Simulation summary

CrIn4 [Im-3m] by HISS (remark: without LO-TO splitting) => maximum zone-center phonon frequency (no LO-TO splitting) 279 1/cm
Hf3TiC4 [Cmmm] by PBEsol (remark: without LO-TO splitting) => maximum zone-center phonon frequency (no LO-TO splitting) 734 1/cm
VHfNbC3 [P-3m1] by PET-OMAD-S (machine-learned potential) (remark: without LO-TO splitting) => maximum zone-center phonon frequency (no LO-TO splitting) 694 1/cm
ZnAl2GeO6 [R3] by r²SCAN (remark: without LO-TO splitting) => maximum zone-center phonon frequency (no LO-TO splitting) 733 1/cm
Sc3AsS2Se4 [Cm], uniaxially strained by +2.25% along [010] by r2SCAN+D3(BJ) (remark: without LO-TO splitting) => maximum zone-center phonon frequency (no LO-TO splitting) 323 1/cm
CdSnSiO5 [C2/c] by r²SCAN (remark: without LO-TO splitting) => maximum zone-center phonon frequency (no LO-TO splitting) 958 1/cm
CsLaTi2O6 [C2/m] by PBEsol (remark: without LO-TO splitting) => maximum zone-center phonon frequency (no LO-TO splitting) 804 1/cm
stannite copper cadmium tin selenide, uniaxially strained by +1.5% along [001] by PET-MAD-S 1.6 (machine-learned potential) (remark: without LO-TO splitting) => maximum zone-center phonon frequency (no LO-TO splitting) 216 1/cm
NaRbK2OI2 [I4mm] by r2SCAN+D3(BJ) (remark: without LO-TO splitting) => maximum zone-center phonon frequency (no LO-TO splitting) 356 1/cm
BaTe3 [P-421m] by r²SCAN (remark: without LO-TO splitting) => maximum zone-center phonon frequency (no LO-TO splitting) 168 1/cm
GaAl3P2Sb2 [R3m] by N12 (remark: without LO-TO splitting) => maximum zone-center phonon frequency (no LO-TO splitting) 442 1/cm
CsRbBi2S4 [C2], +1.2% shear strain between [100] and [010] by HSE06 (remark: without LO-TO splitting) => maximum zone-center phonon frequency (no LO-TO splitting) 316 1/cm
MoNi5 [Cmmm] by PBEsol (remark: without LO-TO splitting) => maximum zone-center phonon frequency (no LO-TO splitting) 274 1/cm
LiTi2C [R3m] by HSE06 (remark: without LO-TO splitting) => maximum zone-center phonon frequency (no LO-TO splitting) 658 1/cm
Sc2RuCd2 [I4/mmm] by r²SCAN (remark: without LO-TO splitting) => maximum zone-center phonon frequency (no LO-TO splitting) 298 1/cm
Rb2Na2HfTe4 [C222] by HSE06 (remark: without LO-TO splitting) => maximum zone-center phonon frequency (no LO-TO splitting) 215 1/cm
La4O [Pm-3m], -2.4% (110) biaxial strain, out-of-plane dimension fixed by HISS (remark: without LO-TO splitting) => maximum zone-center phonon frequency (no LO-TO splitting) 276 1/cm
GaAlAs2 [Pmn2_1] by r²SCAN (remark: without LO-TO splitting) => maximum zone-center phonon frequency (no LO-TO splitting) 359 1/cm
chalcopyrite zinc germanium phosphide [I-42d] by PBEsol (remark: without LO-TO splitting) => maximum zone-center phonon frequency (no LO-TO splitting) 386 1/cm [experiment: highest zone-centre phonon 399 cm⁻¹ (optical phonon spectroscopy)]
Sr4MgTe5 [R-3m] by PBEsol (remark: without LO-TO splitting) => maximum zone-center phonon frequency (no LO-TO splitting) 217 1/cm
In3GaN2As2 [Cm], (010) biaxial strain, ε = +1% by r²SCAN (remark: without LO-TO splitting) => maximum zone-center phonon frequency (no LO-TO splitting) 523 1/cm
Cd2HgZnS4 [Pmm2] by r²SCAN (remark: without LO-TO splitting) => maximum zone-center phonon frequency (no LO-TO splitting) 308 1/cm
Ba3Au2Cu2As4 [P-3m1] by PBEsol (remark: without LO-TO splitting) => maximum zone-center phonon frequency (no LO-TO splitting) 214 1/cm
Ag3Ga [P-6m2] by PBEsol (remark: without LO-TO splitting) => maximum zone-center phonon frequency (no LO-TO splitting) 194 1/cm